With DFT-PBE, we obtain for an ultrathin sheet of SnGeS4 (cell parameters taken from SnGeSe4) a CBM depth below vacuum of 5.86 eV.

Experimentally, YZn (Pm-3m) has a Debye temperature of 306.8 K (single crystal, from elastic constants, single-crystal elastic constants). With DFT (r2SCAN), we obtain for YZn (space group R-3m) a v_L (polycrystal) of 4.162 km/s, a polycrystalline shear wave velocity of 2.201 km/s and a θ_D from the mean sound velocity of 250.0 K.

With PET-OMAD-S (machine-learned potential), we obtain for LiAgIn2Te4 (space group I-4) a G_VRH of 14.17 GPa, a Young's modulus (Voigt–Reuss–Hill average) of 37.18 GPa, an elastic modulus C11 of 44.74 GPa, an elastic modulus C12 of 26.39 GPa, an elastic modulus C13 of 26.99 GPa and an elastic modulus C33 of 46.61 GPa.

With rev-vdW-DF2, we obtain for PtMoTe4 (space group P-6m2) (-2% biaxial strain parallel to (0001)) a perpendicular strain ε_⊥ along the (0001) normal of 2.624 %.

With DFT-PBEsol, we obtain for CuScW2O8 (space group P2) (remark: doubtful) a CBM effective mass of 2.36 mₑ.

In experiments on MgGeN2 (Pna21), the band gap is 4.28 eV (film, optical transmittance). Calculations on orthorhombic MgGeN2 (space group Pna21) with PBE+D3 yield a computed bandgap energy of 2.63 eV.

Experimentally, BN (cubic, F-43m) has a shear modulus of 405 GPa (polycrystal, 298 K). Experimentally, BN (hexagonal, P63/mmc) has a Young's modulus of 35 GPa (ceramic, hot-pressed, perpendicular to pressing direction). Calculations on r-boron nitride with GFN1-xTB (tight binding) yield a G_VRH of 78.82 GPa, a Young's modulus (Voigt–Reuss–Hill average) of 195.6 GPa, an elastic modulus C11 of 838.5 GPa, an elastic modulus C12 of 238.8 GPa and an elastic modulus C13 of 1.17 GPa.

With PET-OMAD-S (machine-learned potential), we obtain for ScTi6W (space group P-6m2) a lowest optical phonon frequency at Γ (imaginary shown as negative) of 84.70 cm^-1.

With DFT (r2SCAN), we obtain for HfWO5 (space group Pm) (+1.2% [001] uniaxial strain) an average volume per atom of 13.7 Å^3/atom.

With DFT-PBEsol, we obtain for WC-type chromium monocarbide a θ_D from the mean sound velocity of 1039 K.

When InP (F-43m) is measured, the shear modulus is 34 GPa, the Young's modulus is 92 GPa (zincblende, single crystal, 300 K, any direction within (111) plane, derived from measured elastic constants, ultrasound velocity), the C11 is 102.2 GPa (zinc-blende, single crystal, 298 K, average of three measurements, ultrasound velocity), the C12 is 57.6 GPa (cubic ZnS structure), the C44 is 46 GPa and the Poisson's ratio is 0.37 (zincblende, single crystal, 300 K, stress and strain within (111) plane, derived from measured elastic constants, ultrasound velocity). Calculations on zinc-blende indium(III) phosphide with GFN1-xTB (tight binding) yield a G_VRH of 26.03 GPa, a Young's modulus (Voigt–Reuss–Hill average) of 69.25 GPa, an elastic modulus C11 of 91.42 GPa, an elastic modulus C12 of 56.28 GPa, an elastic modulus C44 of 33.88 GPa and a ν_H of 0.330.

Calculations on SrZrO3 (space group Pnma) with rSCAN yield a computed minimum direct energy gap of 4.259 eV.

With revPBE, we obtain for V2TaMoP4 (space group P-6m2) ((0001) in-plane biaxial strain of -3%, no out-of-plane cell relaxation) an electronic density of states near the Fermi level (within about 0.4 eV) of 0.368 states/eV per atom.

With DFT-PBEsol, we obtain for TiWAl (space group P-6m2) (at a pressure of 7.5 GPa) an a of 4.434 angstrom, a cell length c of 2.629 angstrom, a ρ of 9.598 g/cm^3, an average nearest-neighbor distance ⟨d_NN⟩ of 2.583 angstrom, a minimum first-shell distance around Ti of 2.560 angstrom and a first-shell Ti bond distance (max.) of 2.878 angstrom.

Calculations on Al3PAsSb (space group P3m1) (-3% biaxial strain parallel to (0001)) with LAK yield a strain-induced change in total energy of 23.05 meV per atom and an avg. in-plane stress (+ = tension) of -5.193 GPa.

Calculations on Sr3CaNi2O6 (space group Cm) with PBE+U yield an average volume per atom of 14.4 Å^3/atom.